Q: What does GW (G₀W₀@r2SCAN) give for orthorhombic CrO4V?
A: The calculated band gap is 3.20 eV.
Experimentally, it has an optical gap of 2.62 eV (from a Tauc plot for direct transitions, at room temperature, by optical absorption, on a pressed polycrystalline pellet).